Calculated properties

Task: estimate the r²SCAN+rVV10 result for Sn2ZnCdTe4 (P3m1, #156) (biaxially strained by +1% in the (0001) plane).
Answer: lattice constant a 4.374 angstrom, lattice constant c 16.99 angstrom, density 5.459 g cm⁻³, avg. NN distance rNN 2.779 angstrom, shortest Te–neighbor distance in the first coordination shell 2.619 angstrom and largest Te–ligand distance in the first coordination shell 2.953 angstrom

Q: What does r2SCAN give for La2CuO4 (Cmce, #64)?
A: The lattice constant a is 5.312 angstrom, the unit-cell parameter b is 13.12 angstrom, the lattice constant c is 5.472 angstrom, the density is 7.059 g cm⁻³, the avg. NN distance rNN is 2.149 angstrom and the shortest La–neighbor distance in the first coordination shell is 2.328 angstrom.
In the lab, La2CuO4 (Cmce) shows a = 3.8 Å (on the paper's own axes) and a density of 7.03 g/cm³ (single crystal, annealed in N2).

Task: estimate the HSE06+D3 result for C2H6Zn (P21/c, #14).
Answer: lattice constant a 7.187 angstrom, unit-cell parameter b 7.339 angstrom, lattice constant c 7.897 angstrom, density 1.770 g cm⁻³, avg. NN distance rNN 1.187 angstrom and conventional unit cell angle β 120.7 °

Q: What does r2SCAN give for Ba2SO (Pmma, #51)?
A: The lattice constant a is 7.164 angstrom, the unit-cell parameter b is 4.094 angstrom, the lattice constant c is 7.129 angstrom, the density is 5.126 g cm⁻³ and the avg. NN distance rNN is 2.877 angstrom.

Q: What does PBEsol give for CdBr3 (C2, #5)?
A: The lattice constant a is 12.09 angstrom, the unit-cell parameter b is 6.295 angstrom, the lattice constant c is 8.825 angstrom, the density is 4.157 g cm⁻³, the avg. NN distance rNN is 2.581 angstrom and the conventional unit cell angle β is 123.1 °.

Task: estimate the HSE06 result for KBe2F5 (C2, #5) (+0.5% strain applied along the [001] axis).
Answer: lattice constant a 8.059 angstrom, unit-cell parameter b 4.504 angstrom, lattice constant c 6.104 angstrom, density 2.285 g cm⁻³, avg. NN distance rNN 1.675 angstrom and shortest F–neighbor distance in the first coordination shell 1.491 angstrom

Q: What does PBEsol give for NiCo4Ge2 (R-3m, #166)?
A: The lattice constant a is 3.872 angstrom, the lattice constant c is 18.99 angstrom, the density is 8.885 g cm⁻³, the avg. NN distance rNN is 2.340 angstrom, the shortest Co–neighbor distance in the first coordination shell is 2.317 angstrom and the largest Co–ligand distance in the first coordination shell is 2.743 angstrom.

Task: estimate the r²SCAN+D3(BJ) result for S (R-3m, #166) (remark: doubtful).
Answer: lattice constant a 3.179 angstrom

Task: estimate the r2SCAN result for RhCo3Ni2Ga6 (I4/mmm).
Answer: lattice constant a 4.097 angstrom, lattice constant c 17.47 angstrom, density 9.236 g cm⁻³, avg. NN distance rNN 2.506 angstrom, shortest Co–neighbor distance in the first coordination shell 2.499 angstrom and largest Co–ligand distance in the first coordination shell 2.538 angstrom

Task: estimate the r²SCAN+D3(BJ) result for AuCl3 (P21/c).
Answer: lattice constant a 6.475 angstrom, unit-cell parameter b 10.93 angstrom, lattice constant c 6.369 angstrom, density 4.857 g cm⁻³, avg. NN distance rNN 2.283 angstrom and conventional unit cell angle β 113.0 °
Experiment gives it a = 6.57, b = 11.04, c = 6.44 Å (X-ray cell quoted from Acta Cryst. 11, on the paper's own axes) and a density of 4.7 g/cm³.

Task: estimate the r2SCAN result for MgZn3Se3Te (R3m, #160).
Answer: lattice constant a 4.136 angstrom, lattice constant c 40.63 angstrom, density 4.841 g cm⁻³ and avg. NN distance rNN 2.484 angstrom

Task: estimate the r2SCAN result for Cr6Al2GaB6 (C2/m, #12).
Answer: lattice constant a 6.531 angstrom, unit-cell parameter b 10.98 angstrom, lattice constant c 4.125 angstrom, density 5.932 g cm⁻³, avg. NN distance rNN 2.011 angstrom and conventional unit cell angle β 108.7 °

Task: estimate the r2SCAN result for tetragonal YNbO4 (I41/a, #88) (at 4 gigapascals).
Answer: lattice constant a 5.160 angstrom, lattice constant c 10.85 angstrom, density 5.654 g cm⁻³, avg. NN distance rNN 1.946 angstrom, shortest Nb–neighbor distance in the first coordination shell 1.871 angstrom and largest Nb–ligand distance in the first coordination shell 1.871 angstrom
Measurements on YNbO4 (fergusonite, tetragonal, I41/a) at ambient pressure find a density of 5.7 g/cm³ (natural mineral). Measurements on YNbO4 (fergusonite-(Y), scheelite type, I41/a) at ambient pressure find a = 5.16, c = 10.89 Å.

Task: estimate the r2SCAN result for BaLaS2F (P4/nmm, #129).
Answer: lattice constant a 4.227 angstrom, lattice constant c 14.60 angstrom, density 4.575 g cm⁻³ and avg. NN distance rNN 2.693 angstrom

Task: estimate the r2SCAN result for Mg2Zn5S7 (R3m, #160).
Answer: lattice constant a 3.858 angstrom, lattice constant c 66.56 angstrom, density 3.483 g cm⁻³ and avg. NN distance rNN 2.352 angstrom

Task: estimate the HSE06+D3 result for InSH (Pm) (+1% uniaxial strain along [001]).
Answer: lattice constant a 3.868 angstrom, unit-cell parameter b 10.48 angstrom, lattice constant c 3.908 angstrom, density 3.591 g cm⁻³, avg. NN distance rNN 1.925 angstrom and shortest S–neighbor distance in the first coordination shell 2.515 angstrom

Task: estimate the r²SCAN+D3(BJ) result for HfZrSTeSe2 (Pm, #6) (biaxially strained by -0.75% in the (100) plane).
Answer: lattice constant a 6.380 angstrom, unit-cell parameter b 3.758 angstrom, lattice constant c 6.512 angstrom, density 6.248 g cm⁻³, avg. NN distance rNN 2.631 angstrom and shortest Te–neighbor distance in the first coordination shell 2.882 angstrom

Task: estimate the PBEsol result for Rh4Co5Ni (P-6m2).
Answer: lattice constant a 2.587 angstrom, lattice constant c 20.46 angstrom, density 10.71 g cm⁻³ and avg. NN distance rNN 2.479 angstrom

Q: What does PBEsol give for CoPt2Pd2 (I4/mmm, #139)?
A: The lattice constant a is 2.704 angstrom, the lattice constant c is 19.12 angstrom, the density is 15.72 g cm⁻³, the avg. NN distance rNN is 2.639 angstrom, the shortest Co–neighbor distance in the first coordination shell is 2.596 angstrom and the largest Co–ligand distance in the first coordination shell is 2.704 angstrom.

Task: estimate the r2SCAN result for Ca2Ga2O5 (Ima2, #46) (-2.4% strain applied along the [010] axis).
Answer: lattice constant a 14.82 angstrom, unit-cell parameter b 5.455 angstrom, lattice constant c 5.379 angstrom, density 4.577 g cm⁻³, avg. NN distance rNN 1.970 angstrom and shortest Ga–neighbor distance in the first coordination shell 1.825 angstrom

Q: What does r2SCAN give for Zr4MoN4 (I4/m, #87) (biaxially strained by +1.5% in the (001) plane)?
A: The lattice constant a is 7.177 angstrom, the lattice constant c is 4.566 angstrom, the density is 7.299 g cm⁻³, the avg. NN distance rNN is 2.252 angstrom, the shortest Zr–neighbor distance in the first coordination shell is 2.248 angstrom and the largest Zr–ligand distance in the first coordination shell is 2.283 angstrom.

Task: estimate the r2SCAN result for WFeB2 (Pnma, #62) (+2% strain applied along the [001] axis).
Answer: lattice constant a 5.204 angstrom, unit-cell parameter b 3.162 angstrom, lattice constant c 8.965 angstrom, density 11.77 g cm⁻³, avg. NN distance rNN 1.976 angstrom and shortest Fe–neighbor distance in the first coordination shell 2.020 angstrom

Q: What does PBEsol give for Rh5Fe (P4/mmm, #123) (at 5 gigapascals) (remark: not the ground state)?
A: The lattice constant a is 2.649 angstrom, the lattice constant c is 11.03 angstrom, the density is 12.24 g cm⁻³, the avg. NN distance rNN is 2.600 angstrom, the shortest Fe–neighbor distance in the first coordination shell is 2.551 angstrom and the largest Fe–ligand distance in the first coordination shell is 2.649 angstrom.

Task: estimate the HSE06 result for Ba3SiS4O (R3m, #160).
Answer: lattice constant a 9.238 angstrom, lattice constant c 10.25 angstrom, density 3.844 g cm⁻³, avg. NN distance rNN 2.347 angstrom, shortest S–neighbor distance in the first coordination shell 2.129 angstrom and largest S–ligand distance in the first coordination shell 3.563 angstrom

Task: estimate the PBEsol result for CoCuSn6 (R-3, #148).
Answer: lattice constant a 6.063 angstrom, lattice constant c 17.01 angstrom, density 7.679 g cm⁻³ and avg. NN distance rNN 2.500 angstrom

Task: estimate the HSE06+D3 result for α-As2Te3 (C2/m) (-0.8% biaxial strain in the (100) plane).
Answer: lattice constant a 14.53 angstrom, unit-cell parameter b 3.960 angstrom, lattice constant c 9.861 angstrom, density 6.258 g cm⁻³, avg. NN distance rNN 2.678 angstrom and shortest Te–neighbor distance in the first coordination shell 2.625 angstrom
Measurements on As2Te3 (C2/m) find a = 14.337, b = 4.015, c = 9.887 Å (powder diffraction, on the paper's own axes). Measurements on unstrained As2Te3 (monoclinic, C2/m) find a density of 6 g/cm³ (single crystal, 293 K).

Task: estimate the HSE06 result for MgNb2S4 (Pnnm, #58).
Answer: lattice constant a 5.751 angstrom, unit-cell parameter b 12.89 angstrom, lattice constant c 3.354 angstrom, density 4.521 g cm⁻³ and avg. NN distance rNN 2.470 angstrom

Q: What does r²SCAN+D3(BJ) give for W3S2Se2Te2 (P3m1, #156) (biaxially strained by -3% in the (0001) plane)?
A: The lattice constant a is 3.222 angstrom, the lattice constant c is 20.69 angstrom, the density is 9.182 g cm⁻³, the avg. NN distance rNN is 2.539 angstrom, the shortest W–neighbor distance in the first coordination shell is 2.417 angstrom and the largest W–ligand distance in the first coordination shell is 2.683 angstrom.

Task: estimate the r2SCAN result for Pb2ZrSnO6 (Pm) (+0.75% biaxial strain in the (001) plane).
Answer: lattice constant a 4.201 angstrom, unit-cell parameter b 4.156 angstrom, lattice constant c 8.249 angstrom, density 8.306 g cm⁻³, avg. NN distance rNN 2.107 angstrom and shortest O–neighbor distance in the first coordination shell 2.001 angstrom

Task: estimate the r2SCAN result for MnRh2S4 (Fd-3m, #227).
Answer: lattice constant a 10.01 angstrom, density 5.149 g cm⁻³ and avg. NN distance rNN 2.381 angstrom

Q: What does PBEsol give for Ti4CoCu (P4/mmm, #123) (biaxially strained by -1% in the (110) plane)?
A: The lattice constant a is 2.928 angstrom, the lattice constant c is 9.921 angstrom, the density is 6.132 g cm⁻³, the avg. NN distance rNN is 2.584 angstrom, the shortest Co–neighbor distance in the first coordination shell is 2.524 angstrom and the largest Co–ligand distance in the first coordination shell is 2.558 angstrom.

Q: What does r2SCAN give for AuBiAs (P213, #198)?
A: The lattice constant a is 6.610 angstrom, the density is 11.06 g cm⁻³ and the avg. NN distance rNN is 2.683 angstrom.